Computed values

LaMn$_{2}$GeSi in I4mm was studied in PBEsol, where its net spin moment equals 0.70 μB/atom. Within HSE06, monoclinic BiMnO$_{3}$ in C2/c (↑↓↑↓ spin stacking of (100) planes) is found to have a net spin moment of 0.20 μB/atom. Experiment gives BiMnO3 (monoclinic distorted perovskite, C2/c) a saturation moment per atom of 0.72 μB (ceramic, 5 K, magnetometry). Ba$_{2}$NiF$_{6}$ in P$\bar{3}$m1 was studied in rSCAN, where its net spin moment equals 0.22 μB/atom. Within mTASK, SrRuTeO$_{6}$ in P312 (-2.25% biaxial strain parallel to (0001)) is found to have a net spin moment of 0.22 μB/atom. Mn3PtPdNi7 in Pmmm was studied in LDA, where its net spin moment equals 1.07 μB/atom. Within EV93, MoMnAs in P4/nmm (+1.5% axial strain in the [100] direction) is found to have a net spin moment of 0.00 μB/atom. Within mBJ, cubic perovskite TlNiF$_{3}$ is found to have a net spin moment of 0.00 μB/atom. In the lab, TlNiF3 (6H, P63/mmc) shows a saturation moment per atom of 0.084 μB (77 K). Within mBEEF, Fe$_{3}$Sn$_{2}$ in R$\bar{3}$m (under 1.5 GPa pressure) is found to have a net spin moment of 1.35 μB/atom. Experiment gives Fe3Sn2 (R-3m) at ambient pressure a net moment of 1.18 μB/atom (roughly, at 5 K). Within BLYP, Ir$_{5}$Co in C2/m (parallel spin configuration) is found to have a net spin moment of 0.27 μB/atom. Within PBEsol, Nb$_{4}$RuCo$_{4}$Ni in P4/mmm (remark: doubtful) is found to have a net spin moment of 0.28 μB/atom. Within PBEsol, Cu$_{3}$CoPtNi in P4mm is found to have a net spin moment of 0.36 μB/atom. Within optB88-vdW, Ni3Pt4Cu in P4/mmm is found to have a net spin moment of 0.35 μB/atom. Ti$_{2}$CoPt$_{2}$CuAl$_{2}$ in P$\bar{4}$m2 was studied in TM (remark: not the ground state), where its net spin moment equals 0.25 μB/atom. Within PBEsol, TiFe$_{3}$Cd$_{2}$ in P4/mmm (cell parameters taken from TiFe$_{3}$Al$_{2}$) is found to have a net spin moment of 0.65 μB/atom. MnTiVSe$_{4}$ in Cm (up-down-up-down spin configuration) was studied in WC, where its net spin moment equals 0.00 μB/atom. Within HSE03, Mo$_{2}$Re$_{2}$S$_{3}$Te$_{5}$ in P3m1 (under 1.5 GPa pressure) is found to have a net spin moment of 0.08 μB/atom. CoRhBr6 in R-3 was studied in r2SCAN, where its net spin moment equals 0.50 μB/atom. Within SOGGA11, Cr$_{2}$TiTe$_{2}$Se$_{2}$ in Cm is found to have a net spin moment of 0.91 μB/atom. Pb$_{2}$CuReO$_{6}$ in Fm$\bar{3}$m was studied in AM05, where its net spin moment equals 0.04 μB/atom. PuPt in Pm-3m was studied in PBEsol, where its net spin moment equals 2.70 μB/atom. Measurements on PuPt (CrB type, Cmcm) find a saturation moment per atom of 0.1 μB (approximate, magnetization). TaMnIr2 in Pmmm was studied in LDA (remark: not the ground state), where its net spin moment equals 0.00 μB/atom. Within TASK, ZnCoS2 in P-4m2 is found to have a net spin moment of 0.00 μB/atom. Within PBEsol, CoPt$_{3}$ in Pm$\bar{3}$m is found to have a net spin moment of 0.68 μB/atom. Experiment gives it a saturation moment per atom of 0.7 μB. MnHfF$_{6}$ in R$\bar{3}$ was studied in LDA, where its net spin moment equals 0.62 μB/atom. V$_{4}$Se$_{7}$S in P3m1 (↑↓↑↓ spin stacking of (0001) planes) was studied in HSE06+D3(BJ) (remark: doubtful: the run may have ended in a false, metastable or unconverged electronic or spin state), where its net spin moment equals 0.02 μB/atom. VAu$_{2}$ in Cmcm (+1.2% biaxial strain parallel to (010)) was studied in HSE06, where its net spin moment equals 0.00 μB/atom. Fe$_{6}$Si in R$\bar{3}$m (under 5 GPa pressure) was studied in LDA, where its net spin moment equals 1.62 μB/atom. Within BEEF-vdW, CaFeIrGe$_{2}$ in I$\bar{4}$m2 is found to have a net spin moment of 0.20 μB/atom. La$_{2}$FeO$_{4}$ in I4/mmm was studied in rMS-RPBEl, where its net spin moment equals 0.47 μB/atom. Ba$_{3}$SrFe$_{2}$O$_{9}$ in P$\bar{3}$m1 was studied in r2SCAN, where its net spin moment equals 0.00 μB/atom. Fe$_{2}$Si in P4/mmm (FM spin arrangement) was studied in r2SCAN-L, where its net spin moment equals 0.79 μB/atom. Within MGGAC, Li$_{2}$ReI$_{6}$ in P$\bar{3}$1m (remark: not the ground state) is found to have a net spin moment of 0.33 μB/atom.